Formula & Space group & Case & Theory & Remark & Result & expt. \\
\hline
HfNi$_3$Ge$_2$ & P6$_3$/mmc & - & DFT (r2SCAN) & - & ΔH$_f$ -0.47 eV per atom & - \\
Cd5S3Se2 & Immm & - & DFT (LDA) & - & computed energy separation between the highest filled and lowest empty states 0.000 eV & - \\
RhCo$_5$Ni$_2$ & Pmmn & (100)-oriented surface, 6.0 Å film & hybrid DFT (HSE06) & doubtful: the cells may be in different spin or electronic states, so their differences needn't come from the stated change & mean density of states in a window of roughly ±0.2 eV centred on E$_F$ 0.208 states/eV per atom; spin polarization near E$_F$ 0.47 %; maximum spin magnetic moment on a single atom 2.197 μ_B & - \\
CuZnBi & F$\bar{4}$3m & (110)-oriented surface, 4.4 Å film & r2SCAN+SOC & - & vacuum work function 3.41 eV & - \\
A15 V3Pt & Pm-3n & Al substituting for Pt, 12.5% Al & DFT (r2SCAN) & - & mean density of states in a window of roughly ±0.4 eV centred on E$_F$ 1.029 states/eV per atom & - \\
ScAgSn & P$\bar{6}$m2 & - & vdW-DF2 & - & atomic volume 23.0 Å3/atom & ScAgSn (P-62m): volume 20.94 Å³/atom (293 K, diffraction) \\
Rb$_2$AgCoCl$_6$ & P$\bar{3}$m1 & (10$\bar{1}$0)-oriented surface, 17.8 Å film & DFT (r2SCAN) & - & computed smallest valence-to-conduction band gap at the same k-point 1.164 eV & - \\
CuMnBiSe$_3$ & P2$_1$/m & (010)-oriented surface, 5.9 Å film & PBEsol+DMFT & not the ground state & long-time d-shell moment in the paramagnet (maximum over sites) 4.438 μ_B; maximum instantaneous local moment of a d shell 4.506 μ_B & - \\
PtHg4Cu3 & Pmmm & - & AM05 & doubtful: it includes the strain energy of another functional's geometry & ΔH$_f$ 0.10 eV per atom & - \\
K$_3$LaF$_6$ & C2/m & - & SevenNet-l3i5 (machine-learned potential) & without LO-TO splitting & maximum zone-center phonon frequency (no LO-TO splitting) 423 1/cm & - \\
Cs$_2$NiCl$_5$ & I4mm & neutral missing cesium atom (V$_{Cs}$), 32-atom cell & PBEsol+DMFT & - & long-time d-shell moment in the paramagnet (maximum over sites) 0.918 μ_B; maximum instantaneous local moment of a d shell 1.349 μ_B & - \\
Au$_8$Ga$_3$Sn$_2$ & C2/m & - & DFT-PBEsol & without LO-TO splitting & maximum zone-center phonon frequency (no LO-TO splitting) 229 1/cm & - \\
YBiO$_2$I$_2$ & P4mm & - & HSE06+D3 & - & atomic volume 24.4 Å3/atom & - \\
KSnH & Ama2 & (100)-oriented surface, 9.3 Å film & DFT (r2SCAN) & - & γ$_{surf}$ 0.45 J/m^2 & - \\
Ge3Si2 & I-4m2 & - & DFT-PBEsol & - & computed maximum gap around the Fermi energy 0.372 eV; computed energy separation between the highest filled and lowest empty states 0.372 eV & Si0.4Ge0.6 (alloy, amorphous): optical gap 1.41 eV (film, hydrogenated alloy) \\
YPt$_2$Al$_3$ & P$\bar{3}$m1 & neutral missing platinum atom (V$_{Pt}$), 54-atom cell & DFT-PBEsol & doubtful & mean density of states in a window of roughly ±0.4 eV centred on E$_F$ 0.388 states/eV per atom & - \\
La$_4$Sb$_3$O$_4$ & C2 & neutral missing antimony atom (V$_{Sb}$) (8-fold site), 33-atom cell & hybrid DFT (HSE06) & doubtful: the average over energy may be far from the value at the Fermi level itself, and can even change the other way & mean density of states in a window of roughly ±0.4 eV centred on E$_F$ 0.093 states/eV per atom & - \\
SrMg$_2$CrN$_4$ & Pmn2$_1$ & - & DFT-PBEsol & - & ΔH$_f$ -0.83 eV per atom & - \\
ordered InP$_{0.2}$As$_{0.8}$ & I4/mmm & (100)-oriented surface, 7.9 Å film & hybrid DFT (HSE06) & - & computed electronic band gap 0.00 eV & - \\
Tl$_3$TaS$_4$ & I$\bar{4}$3m & tantalum-site niobium (Nb$_{Ta}$), 1 in 4 & DD-r2SCANH & - & computed maximum gap around the Fermi energy 3.604 eV; computed energy separation between the highest filled and lowest empty states 3.604 eV & undoped Tl3TaS4 (I-43m): optical gap 2.6 eV (optical transmittance edge) \\
MnSb$_4$Se$_7$ & C2/m & neutral oxygen in an interstitial position (O$_{i}$), 36-atom cell, from the pure elements & DFT (LDA) & not the ground state; doubtful: it includes the strain energy of another functional's geometry & formation enthalpy -1.50 eV & - \\
Ta$_2$RuSi$_2$ & C2/m & - & DFT (r2SCAN) & - & atomic volume 15.0 Å3/atom & - \\
MnP-type RhSb & - & (001)-oriented surface, 9.5 Å film & DFT (r2SCAN) & - & vacuum work function 4.74 eV & - \\
ordered Hf$_{1.5}$Zr$_{0.5}$MoGe$_2$ & Amm2 & - & optB86b-vdW & - & mean density of states in a window of roughly ±0.4 eV centred on E$_F$ 0.355 states/eV per atom & - \\
LiNbO3-type ZnTiO3 & R3c & - & DD-r2SCANH & - & computed maximum gap around the Fermi energy 4.965 eV; computed energy separation between the highest filled and lowest empty states 4.965 eV & ZnTiO3 (R-3): band gap 3.1 eV \\
Cs2TaCl4I2 & I4/mmm & - & DFT-PBEsol & - & C44 7.30 GPa; Hill-averaged Poisson ratio 0.259; isotropic aggregate V$_P$ 2.054 km/s; v$_t$ (polycrystal) 1.171 km/s; Debye temperature Θ$_D$ from the average sound velocity 119.7 K & - \\
AuCu$_4$Si & C2/m & - & DFT-PBEsol & - & mean density of states in a window of roughly ±0.4 eV centred on E$_F$ 0.340 states/eV per atom & - \\
barium disulfide & C2/c & - & PET-OMAD-S+D3(BJ) (machine-learned potential) & - & ΔH$_f$ -1.63 eV per atom & - \\
U$_3$Bi$_4$ & I$\bar{4}$3d & - & SCAN+rVV10 & - & mean density of states in a window of roughly ±0.4 eV centred on E$_F$ 2.997 states/eV per atom; spin polarization near E$_F$ 82.65 %; maximum spin magnetic moment on a single atom 2.284 μ_B & ordered moment 2.31 μB (Th3P4 type, for U, U5-6 sites, net moment along [001]) \\
BeCdSe$_2$ & Pmn2$_1$ & (100)-oriented surface, 9.7 Å film & hybrid DFT (HSE06) & - & γ$_{surf}$ 0.28 J/m^2 & - \\
FeIr4Co3 & I4/mmm & neutral Fe-on-Ir antisite, 32-atom cell & DFT-PBEsol & - & mean density of states in a window of roughly ±0.4 eV centred on E$_F$ 1.322 states/eV per atom; spin polarization near E$_F$ 1.57 %; maximum spin magnetic moment on a single atom 2.405 μ_B & - \\
Ra$_2$SrPo$_3$ & P$\bar{3}$m1 & - & DFT-PBEsol & - & C13 22.24 GPa; C33 41.88 GPa; C44 23.67 GPa; Hill-averaged Poisson ratio 0.270; isotropic aggregate V$_P$ 2.612 km/s; v$_t$ (polycrystal) 1.466 km/s & - \\